Calculated properties

SnBi2S2Te2 in I-4m2
functional: PET-MAD-S 1.6 (machine-learned potential)
remark: without LO-TO splitting
highest zone-center phonon frequency: 228 cm-1

CdHgSeTe in P3m1, -1.5% uniaxial strain along [0001], other dimensions held
functional: Stillinger-Weber (force field)
remark: without LO-TO splitting
highest zone-center phonon frequency: 243 cm-1

ilmenite-type lithium metaniobate
functional: PET-OMat-S (machine-learned potential)
remark: without LO-TO splitting
highest zone-center phonon frequency: 751 cm-1
measured: highest zone-centre phonon = 738 cm⁻¹ (powder, Raman scattering)

Sr2RuTiO6 in I4/m
functional: MACE-MPA-0 (machine-learned potential)
remark: without LO-TO splitting
highest zone-center phonon frequency: 697 cm-1

BaCaLuAsO6 in F-43m
functional: MACE-MPA-0 (machine-learned potential)
remark: without LO-TO splitting
highest zone-center phonon frequency: 748 cm-1

MoSTe in R3m, -2.4% biaxial strain in the (0001) plane
functional: PET-MAD-S 1.6+D3(BJ) (machine-learned potential)
remark: without LO-TO splitting
highest zone-center phonon frequency: 402 cm-1

Mo6Cr7 in R-3m
functional: MACE-MPA-0 (machine-learned potential)
remark: without LO-TO splitting
highest zone-center phonon frequency: 205 cm-1

ZrTi7N8 in C2/m
functional: GFN1-xTB (tight binding)
remark: without LO-TO splitting
highest zone-center phonon frequency: 491 cm-1